Calculated properties

HoFeO3 in Pnma by revPBE+D3 => ΔHf -2.43 eV per atom [measured: formation enthalpy = -1364 kJ/mol, or -2.828 eV/atom (298.15 K, solid-state electrochemical cells and DSC)]
orthorhombic palladium diselenide by r2SCAN+D4 => ΔHf -0.34 eV per atom
monoclinic Ag2In2GeSe6 in Cc by AM05 => ΔHf -0.34 eV per atom
scheelite-type barium molybdate by GGA-PBEsol => ΔHf -2.60 eV per atom [measured: formation enthalpy = -370 kcal/mol (298 K)]
B2 RuGa in Pm-3m by HSE => ΔHf -0.44 eV per atom [measured: formation enthalpy = -70.8 kJ/mol (give or take 0.024, by direct synthesis calorimetry)]
LiZnP in F-43m by GGA-PBE => ΔHf -0.57 eV per atom
FeB-type YPt by PBE+D3 => ΔHf -1.23 eV per atom [measured: formation enthalpy = -208 kJ/mol, or -1.078 eV/atom (powder, direct synthesis calorimetry at 1473 K)]
B2 cesium chloride by optB86b-vdW => ΔHf -2.21 eV per atom [measured: formation enthalpy = -442.9 kJ/mol, or -2.295 eV/atom (compiled standard enthalpy)]
cubic silicon tetraiodide in Pa-3 by PET-OMat (a learned potential that was trained on PBE), at its own relaxed structure and not DFT's => ΔHf -0.38 eV per atom [measured: formation enthalpy = -47.6 kcal/mol (298 K)]
stannite-type copper cobalt tin sulfide by optB88-vdW => ΔHf -0.38 eV per atom
orthorhombic ZrPd in Cmcm by vdW-DF3-opt2 => ΔHf -0.68 eV per atom [measured: ZrPd (Cm): formation enthalpy = -122.6 kJ/mol (high-temperature mixing calorimetry at 1400 K)]
Heusler Co2MnSi by r²SCAN => ΔHf -0.48 eV per atom [measured: formation enthalpy = -169.6 kJ/mol (powder, 298 K, high-temperature direct synthesis calorimetry)]
orthorhombic CsYHgSe3 in Cmcm by BEEF-vdW => ΔHf -1.22 eV per atom
B2 ScCu in Pm-3m by BEEF-vdW => ΔHf -0.29 eV per atom
Tl2SeO4 in Pnma by optB86b-vdW => ΔHf -0.88 eV per atom [measured: formation enthalpy = -635.8 kJ/mol (298.15 K, solubility measurements)]
zirconium nickel tin half-Heusler, using the r²SCAN-relaxed structure by RPA (remark: from hcp Zr and white Sn) => ΔHf -0.78 eV per atom